Within r²SCAN, rhombohedral HgZnSeTe [R3m] is found to have an a of 4.347 angstrom and a unit cell dimension c of 42.52 angstrom. Zn substituting for Si (6-fold site) in Zr2Ni12Si7 [P-3] (1 in 14) was studied in r²SCAN, where its a equals 9.181 angstrom, its unit cell dimension c equals 3.533 angstrom, its ⟨d⟩ from the doped site to its 6 NNs equals 2.376 angstrom and its change in cell volume per atom equals 0.467 %. Within GGA-PBEsol, a tin atom occupying an antimony lattice site (site 1 of 3) in tetragonal Ba2AgZn3Sb4 [P-4m2] (25% Sn) is found to have an a of 4.893 angstrom, a unit cell dimension c of 10.65 angstrom, a ⟨d⟩ from the doped site to its 4 NNs of 2.772 angstrom and a change in cell volume per atom of -0.496 %. Within r²SCAN, Ba2ScTaO6 [Amm2] is found to have an a of 8.306 angstrom, a lattice constant b of 5.817 angstrom and a unit cell dimension c of 5.825 angstrom. N substituting for O (site 3 of 4) in SnGe3O8 [P2/m] (1 in 32) was studied in r²SCAN, where its a equals 4.495 angstrom, its lattice constant b equals 2.963 angstrom, its unit cell dimension c equals 9.029 angstrom, its ⟨d⟩ from the doped site to its 3 NNs equals 1.941 angstrom and its change in cell volume per atom equals 0.491 %. Within r²SCAN, orthorhombic Au3Al [Fmmm] is found to have an a of 5.673 angstrom, a lattice constant b of 5.664 angstrom, a unit cell dimension c of 8.329 angstrom, a calculated density of 15.34 g/cm³, a mean nearest-neighbour distance of 2.832 angstrom and a mean Au–neighbor distance (12 nearest neighbors) of 2.871 angstrom. A gallium atom occupying an aluminum lattice site (next to 6 Al and 6 Nb) in tetragonal Nb3Al5 [P4/mmm] (1 in 20) was studied in r²SCAN, where its a equals 3.958 angstrom, its unit cell dimension c equals 8.287 angstrom, its ⟨d⟩ from the doped site to its 12 NNs equals 2.844 angstrom and its change in cell volume per atom equals -0.112 %. Experimentally, SiC (R3m) has a = 3.08, c = 68 Å (27R). 24R-silicon carbide was studied in r²SCAN, where its a equals 3.079 angstrom and its unit cell dimension c equals 60.41 angstrom. Within r2SCAN+rVV10, a tin atom occupying a silicon lattice site in orthorhombic copper metasilicate [Pmma] (1 in 6) (remark: not the ground state) is found to have an a of 8.282 angstrom, a lattice constant b of 2.887 angstrom, a unit cell dimension c of 4.779 angstrom, a ⟨d⟩ from the doped site to its 4 NNs of 1.941 angstrom and a change in cell volume per atom of 1.990 %. Within r²SCAN, a silicon atom occupying a titanium lattice site in δ′-dititanium nitride [I4_1/amd] (5% Si) is found to have an a of 4.116 angstrom, a unit cell dimension c of 8.765 angstrom, a ⟨d⟩ from the doped site to its 3 NNs of 1.951 angstrom and a change in cell volume per atom of -1.607 %. Within r²SCAN, tetragonal PdZrSb2 [P4/nmm] is found to have an a of 4.247 angstrom, a unit cell dimension c of 9.428 angstrom, a calculated density of 8.615 g/cm³, a mean nearest-neighbour distance of 2.871 angstrom and a smallest interatomic separation of 2.691 angstrom. Within r²SCAN, a rhodium atom occupying an iridium lattice site in hexagonal CrIr [P-6m2] (1 in 18) is found to have an a of 2.664 angstrom, a unit cell dimension c of 4.187 angstrom, a ⟨d⟩ from the doped site to its 12 NNs of 2.630 angstrom and a change in cell volume per atom of -0.119 %. Within r²SCAN, tetragonal Au4GaSnSb2 [I4/mmm] is found to have an a of 5.635 angstrom, a unit cell dimension c of 11.23 angstrom, a calculated density of 11.36 g/cm³, a mean nearest-neighbour distance of 2.755 angstrom and a smallest interatomic separation of 2.662 angstrom. tetragonal YTaGe [P4/nmm] was studied in r²SCAN, where its a equals 4.030 angstrom, its unit cell dimension c equals 7.785 angstrom, its calculated density equals 8.998 g/cm³, its mean nearest-neighbour distance equals 2.841 angstrom and its smallest interatomic separation equals 2.782 angstrom. Within r²SCAN, a molybdenum atom occupying a magnesium lattice site in chalcopyrite magnesium germanium arsenide (1 in 8) is found to have an a of 5.897 angstrom, a unit cell dimension c of 11.30 angstrom, a ⟨d⟩ from the doped site to its 4 NNs of 2.445 angstrom and a change in cell volume per atom of -0.445 %. Within r²SCAN, Pd substituting for Ru in LaRuSi2 [P21/m] (1 in 8) is found to have an a of 4.540 angstrom, a lattice constant b of 4.133 angstrom, a unit cell dimension c of 8.383 angstrom, a ⟨d⟩ from the doped site to its 5 NNs of 2.494 angstrom and a change in cell volume per atom of 0.447 %. Within r²SCAN, As substituting for Pt in PtCu3 [Pm-3m] (1 in 8) is found to have an a of 3.686 angstrom, a ⟨d⟩ from the doped site to its 12 NNs of 2.616 angstrom and a change in cell volume per atom of 0.251 %. rhombohedral Mg4PtSi2 [R-3m] was studied in r²SCAN, where its a equals 4.398 angstrom, its unit cell dimension c equals 25.25 angstrom, its calculated density equals 4.104 g/cm³, its mean nearest-neighbour distance equals 2.579 angstrom and its smallest interatomic separation equals 2.368 angstrom. Within r²SCAN, a zirconium atom occupying a niobium lattice site in hexagonal YNbN2 [P6_3/mmc] (1 in 8) is found to have an a of 3.206 angstrom, a unit cell dimension c of 11.05 angstrom, a ⟨d⟩ from the doped site to its 6 NNs of 2.293 angstrom and a change in cell volume per atom of 1.005 %. Within HSE, a sulfur atom occupying an oxygen lattice site in tetragonal SrCu2O2 [I4_1/amd] (1 in 20) is found to have an a of 5.540 angstrom, a unit cell dimension c of 9.882 angstrom, a ⟨d⟩ from the doped site to its 2 NNs of 2.098 angstrom and a change in cell volume per atom of 2.464 %. Ta substituting for Hf (18-fold site) in Hf2Fe12P7 [P-6] (1 in 4) was studied in GGA-PBEsol, where its a equals 8.726 angstrom, its unit cell dimension c equals 3.526 angstrom, its ⟨d⟩ from the doped site to its 18 NNs equals 2.870 angstrom and its change in cell volume per atom equals -0.447 %. trigonal Sr2Pd6Ge3 [P31m] was studied in r²SCAN, where its a equals 7.559 angstrom and its unit cell dimension c equals 4.327 angstrom. orthorhombic BaPbTi2O6 [Amm2] was studied in r²SCAN, where its a equals 3.934 angstrom, its lattice constant b equals 7.890 angstrom and its unit cell dimension c equals 8.322 angstrom. A germanium atom occupying a silicon lattice site in tetragonal tribarium silicate [I4/mcm] (1 in 8) was studied in r²SCAN, where its a equals 7.302 angstrom, its unit cell dimension c equals 11.32 angstrom, its ⟨d⟩ from the doped site to its 4 NNs equals 1.756 angstrom and its change in cell volume per atom equals 0.490 %. A copper atom occupying a chromium lattice site in orthorhombic WMo3CrC5 [Amm2] (1 in 5) was studied in r²SCAN, where its a equals 2.794 angstrom, its lattice constant b equals 2.890 angstrom, its unit cell dimension c equals 24.82 angstrom, its ⟨d⟩ from the doped site to its 6 NNs equals 2.246 angstrom and its change in cell volume per atom equals 0.573 %. monoclinic IrSnTe4 [C2/m] was studied in GGA-PBEsol, where its a equals 12.93 angstrom, its lattice constant b equals 4.080 angstrom, its unit cell dimension c equals 7.231 angstrom, its calculated density equals 8.376 g/cm³, its mean nearest-neighbour distance equals 2.709 angstrom and its angle between the a and c axes of the conventional cell equals 121.4 degrees. A silver atom occupying an iridium lattice site in rhombohedral IrPd3Al4 [R3] (1 in 4) was studied in r²SCAN, where its a equals 6.910 angstrom, its unit cell dimension c equals 8.370 angstrom, its ⟨d⟩ from the doped site to its 7 NNs equals 2.681 angstrom and its change in cell volume per atom equals 0.849 %. monoclinic Cu2CdGeSTe3 [Cm] was studied in r²SCAN, where its a equals 8.487 angstrom, its lattice constant b equals 8.523 angstrom and its unit cell dimension c equals 7.124 angstrom. Within r²SCAN, an aluminum atom occupying a cadmium lattice site (next to 4 S) in monoclinic Pb3Cd3S4Se2 [Cm] (1 in 9) is found to have an a of 16.47 angstrom, a lattice constant b of 4.245 angstrom, a unit cell dimension c of 10.34 angstrom, a ⟨d⟩ from the doped site to its 4 NNs of 2.268 angstrom and a change in cell volume per atom of -1.008 %. As measured, Ta3Sn (Pm-3n) has a = 5.278 Å (X-ray diffraction). Within r²SCAN, A15 Ta3Sn is found to have an a of 5.295 angstrom. Within r²SCAN, Mn substituting for Ta (next to 6 Ir, 5 Si and 4 Ta) in ZrTa3Ir4Si4 [Pm] (1 in 6) is found to have an a of 6.410 angstrom, a lattice constant b of 3.840 angstrom, a unit cell dimension c of 7.290 angstrom, a ⟨d⟩ from the doped site to its 15 NNs of 2.953 angstrom and a change in cell volume per atom of -0.187 %. Within r²SCAN, an iron atom occupying an indium lattice site (6-fold site) in trigonal Pt2In3 [P-3m1] (5.56% Fe) is found to have an a of 4.539 angstrom, a unit cell dimension c of 5.572 angstrom, a ⟨d⟩ from the doped site to its 6 NNs of 2.684 angstrom and a change in cell volume per atom of -1.140 %.